According to PBE+D3, CeAgCuGe<sub>2</sub> (space group I-4m2) has a net magnetic moment of 0.20 μB/atom. According to WC, the point defect In<sub>Al</sub> in AlN (space group Fm-3m) (1 in 27) (remark: doubtful: it includes the strain energy of another functional's geometry) has a substitution energy of 4.97 eV. At the DFT (r2SCAN) level, the (010) surface of Pb2SnS2Se (space group Cm) (6.4 Å film) shows an ionization energy of 4.59 eV. At the DFT-PBEsol level, the (001) Co<sub>2</sub>GeSi surface (space group P2<sub>1</sub>) (4.5 Å film) shows a surface energy of 2.16 J/m2. According to DFT (LDA), the (11-20) CdZnSe<sub>2</sub> surface (space group R3m) (4.1 Å film) has a surface energy of 0.38 J/m2. At the DFT-PBEsol level, PtCd2 (space group Fm-3m) (remark: doubtful) shows a density of states within about 0.4 eV of the Fermi level of 0.315 states/eV per atom. At the DFT-PBEsol level, the (110) GaB<sub>2</sub>As<sub>3</sub> surface (space group Cmc2<sub>1</sub>) (10.7 Å film) shows an electron affinity of 4.07 eV. According to DFT-PBEsol, the (110) CsCl-type CsBr surface (15.0 Å film) has an electron affinity of 1.27 eV. At the DFT-PBEsol level, a (11-20)-oriented slab of CaPbTe<sub>2</sub> (about 9 Å thick ({110} on the underlying cubic axes), with S for the outermost Te) shows an electron affinity of 3.12 eV. According to DFT (LDA), the (100) surface of TaTiRu2 (space group Pmma) (8.8 Å film) has a density of states within about 0.2 eV of the Fermi level of 0.620 states/eV per atom. According to DFT-PBEsol, a (010)-oriented slab of IrPt (about 8 Å thick, with Ag for the outermost Ir) has a mean distance to the nearest neighbour of 2.674 Å, a height between the outermost atoms of 6.173 Å and a distance from a replaced site to the nearest atom of the rest of the film of 2.706 Å. At the DFT (LDA) level, a 2D form of PbSe (space group Cmcm) (3 layers) shows an ionization energy of 4.71 eV. According to DFT-PBEsol, Cu<sub>3</sub>AgI<sub>4</sub> (space group P-43m) has a calculated widest gap near the Fermi level of 1.046 eV and a calculated gap between filled and empty levels of 1.046 eV. According to PET-OMat-S (machine-learned potential), Sc<sub>4</sub>InN<sub>5</sub> (space group I4/m) has a bulk modulus of 183 GPa. According to PBE+SOC, the (0001) 4H-Ag surface (space group P6<sub>3</sub>/mmc) (11.7 Å film) has a density of states within about 0.2 eV of the Fermi level of 0.288 states/eV per atom. At the PET-OMAD-S (machine-learned potential) level, Cs<sub>3</sub>TlPb<sub>4</sub>Br<sub>12</sub> (space group Pm) shows an elastic Debye temperature of 109.7 K. According to DFT-PBE, the (110) L10 PtFe surface (space group P4/mmm) (5.7 Å film) has a net magnetic moment of 1.75 μB/atom. At the PET-OMat-S (machine-learned potential) level, Ta2Nb2As4Sb3P (space group Cm) shows a bulk modulus of 113 GPa. According to DFT (LDA), the (100) Si<sub>3</sub>CGe<sub>2</sub> surface (space group I-4m2) (7.2 Å film) has a work function of 4.77 eV. According to DFT-PBEsol, the neutral point defect P<sub>i</sub> in In<sub>3</sub>GaP<sub>2</sub>As<sub>2</sub> (space group Pm) (32-atom cell) (remark: doubtful: the moment doesn't fit the electron count, so bands are partly filled on this k-mesh) has a net spin moment of the cell of 0.833 μB and a largest spin moment on one atom of 0.128 μB. According to SevenNet-0 (machine-learned potential), HfZrO<sub>4</sub> (space group I4<sub>1</sub>/a) has an energy of mixing from ZrO2 and HfO2 in the P42/nmc structure of -1.415 meV/atom. According to DFT (r2SCAN), the point defect Cl<sub>Se</sub> in MoSeTe (space group P6<sub>3</sub>mc) (under +1% of biaxial strain in the (0001) plane, 1 in 8) (remark: doubtful: it includes the strain energy of another functional's geometry) has a substitution energy of 0.67 eV. According to DFT-PBE, the neutral point defect Mg<sub>Mn</sub> in Mg<sub>3</sub>MnO<sub>4</sub> (space group C2/m) (32-atom cell) has a net spin moment of the cell of 5.001 μB and a largest spin moment on one atom of 4.378 μB. As measured, InAs0.50Sb0.50 (alloy, zinc blende, F-43m) has a band gap of 0.11 eV (film, 5 K, magneto-infrared transmission). At the hybrid DFT (HSE06) level, the (11-20) CuPt-ordered In<sub>2</sub>AsSb surface (space group R3m) (4.5 Å film) shows a calculated smallest direct gap of 2.149 eV. According to DFT-PBEsol, the (10-11) RhCo surface (space group R-3m) (6.7 Å film) has a surface energy of 2.54 J/m2. As measured, Cs2PdHgCl6 (I4/mmm) has a volume of 30.03 Å³/atom (diffraction). According to SevenNet-0 (machine-learned potential), Cs<sub>2</sub>PdHgCl<sub>6</sub> (space group I4/mmm) has a volume of 33.0 Å³/atom. At the DFT-PBE level, Ta<sub>3</sub>Ge<sub>5</sub>Si (space group C2) shows a volume of 16.1 Å³/atom. According to DFT-PBE, the point defect N<sub>C</sub> (next to 1 Si) in PbSiC<sub>2</sub> (space group P3m1) (25% N) (remark: doubtful) has a net spin moment of the cell of 0.180 μB and a largest spin moment on one atom of 0.041 μB. At the DFT-PBE level, a (001)-oriented slab of ZrNi (about 8 Å thick, with Al for the outermost Ni) shows a density of states within about 0.2 eV of the Fermi level of 0.975 states/eV per atom. According to DFT-PBE, a neutral Al-on-Ru antisite in RuAl2 (space group I4/mmm) (27-atom cell, Al-rich) has a formation energy of 0.57 eV. At the SevenNet-l3i5+D3(BJ) (machine-learned potential) level, Sc<sub>8</sub>AlGaN<sub>10</sub> (space group R-3m) shows a formation energy of -1.83 eV/atom. According to DFT-PBEsol, the (001) BiS<sub>2</sub> surface (space group C2/m) (22.0 Å film) has a surface energy of 0.21 J/m2.